DFT results

Formula	Symmetry	System	Functional	Remark	Result	experimental value
AgBr₆Fr₂La	Fm3̄m	neutral interstitial La (Laᵢ), supercell of 40 atoms	r²SCAN	-	maximum change in position of a host atom 0.807 Å	-
GaO₅SrTa(010)	C2/c	film thickness 9.2 Å	r²SCAN	-	conduction band minimum below the vacuum level 4.06 eV	-
Ag9Cu	P4/m	(110) surface, 18.0 Å film	HSE06	doubtful: it includes the strain energy of another functional's geometry	surface energy per unit area 0.99 J m⁻²	-
AgCuSnTe₃	P2₁/m	neutral Cu vacancy (V_{Cu}), 24 atoms per supercell, pure elements as reference	HSE06	doubtful: it includes the strain energy of another functional's geometry	E_form 0.32 eV	-
AuGa₃Mg₃Pd₂	P6̄2m	neutral antisite Au on the Ga sublattice (Au_{Ga}), 27 atoms per supercell, pure elements as reference	HSE06	doubtful: it includes the strain energy of another functional's geometry	E_form 0.14 eV	-
Rb2AcOsO6	Fm-3m	Ba substituting for Rb, 1 in 8	GGA-PBEsol	-	mean density of states in a window of roughly ±0.4 eV centred on EF 0.525 states/eV per atom	-
silver aluminum sulfide	P3m1	-	mBJ	-	calculated maximum gap around the Fermi energy 2.904 eV; calculated electronic gap between occupied and empty levels 2.904 eV	AgAlS2 (I-42d): band gap 3.13 eV (single crystal, room-temperature gap)
In3AlAs2Sb2	P3m1	(11-20) surface, 4.4 Å film	LDA	-	conduction band minimum below the vacuum level 3.80 eV	-
Ga₂Mg₄N(110)	I4₁/amd	film thickness 4.5 Å	HSE06	-	calculated energy band gap 0.00 eV	-
STeTi	R3̄m	2D form, 1 ML	MS-PBEl	-	mean density of states in a window of roughly ±0.2 eV centred on EF 0.437 states/eV per atom	-
La4YSe5	I4/mmm	(110) surface, 11.9 Å film	r²SCAN	-	mean density of states in a window of roughly ±0.2 eV centred on EF 0.629 states/eV per atom	-
Mg2GeO4	P-3m1	-	HSE06	-	elastic stiffness constant C44 67.42 GPa; polycrystalline Poisson's ratio ν (Hill average) 0.266; polycrystalline longitudinal sound velocity 7.162 km/s; transverse wave speed cT in a polycrystalline solid 4.043 km/s; Debye temperature ΘD from the average sound velocity 601.9 K	Mg2GeO4 (Pnma): transverse speed of sound 4.22 km/s (polycrystal, 98.3% dense, 293 K, ultrasonic); Mg2GeO4 (olivine structure, Pnma): longitudinal speed of sound 7.4 km/s (polycrystal, bulk density 4.028 g/cm3)
HfTa3V4C8	Pm	neutral Hf-on-Ta antisite (site 1 of 3), 32-atom cell	GGA-PBEsol	-	mean density of states in a window of roughly ±0.4 eV centred on EF 0.408 states/eV per atom	-
hcp hafnium(0001)	-	film thickness 7.5 Å	r²SCAN	-	average nearest-neighbour interatomic distance 3.043 Å; film thickness measured between the outermost atomic centers 4.840 Å; shortest interatomic distance d_min 3.043 Å	-
CaCl₆SbTl	P312	-	SevenNet-l3i5 (machine-learned potential)	-	arithmetic mean of the Voigt and Reuss shear moduli 3.37 GPa; E_Hill 9.25 GPa; elastic stiffness constant C11 23.85 GPa; elastic stiffness constant C12 14.77 GPa; elastic stiffness constant C13 7.79 GPa; elastic stiffness constant C33 12.30 GPa	-
lead hafnate	P1̄	F substituting for O (F_{O}) (next to 3 Hf), 1-in-18 replacement	r²SCAN	-	cell length a 4.009 Å; lattice parameter b 5.876 Å; unit-cell edge length c 7.039 Å; average bond length at the dopant site (3 nearest neighbors) 2.254 Å; change in cell volume per atom 2.136 %	-
YSc2Ni3	P4/mmm	(110) surface, 9.0 Å film	HSE12s	-	mean density of states in a window of roughly ±0.2 eV centred on EF 0.478 states/eV per atom	-
ordered Sn₀.₂₅Si₀.₂₅Ge₀.₅	Pmc2₁	Nb substituting for Sn (Nb_{Sn}) (site 2 of 2), 1-in-8 replacement	BEEF-vdW	-	total magnetic moment per cell 1 μB; maximum site-projected spin moment 0.723 μB	-
Ga₄Mn	R3̄m	Al substituting for Ga (Al_{Ga}), 1-in-24 replacement	PBEsol+DMFT	-	largest persistent d-electron local moment in the paramagnet 0.656 μB; largest unscreened (instantaneous) d-shell local moment 1.990 μB	-
Al₁₆Pt₇Ti₆	Fm3̄m	Zr substituting for Ti (Zr_{Ti}), 1-in-6 replacement	r²SCAN	-	cell length a 12.19 Å; average bond length at the dopant site (16 nearest neighbors) 3.065 Å; change in cell volume per atom 0.892 %	-
IrRh	Pmmn	-	r²SCAN	-	atomic volume 13.9 Å³/atom	-
Ag₂KRbTe₂(112̄0)	P3̄m1	film thickness 7.1 Å	WC	doubtful: it includes the strain energy of another functional's geometry	surface energy per unit area 0.40 J m⁻²	-
Cr₂Ti	Fd3̄m	vanadium substituting for Cr, 1-in-16 replacement	LDA	doubtful: it includes the strain energy of another functional's geometry	substitutional energy 0.10 eV	-
BaZnP	C2/m	(100) surface, 11.4 Å film	BEEF-vdW	doubtful: it includes the strain energy of another functional's geometry	surface energy per unit area 0.69 J m⁻²	-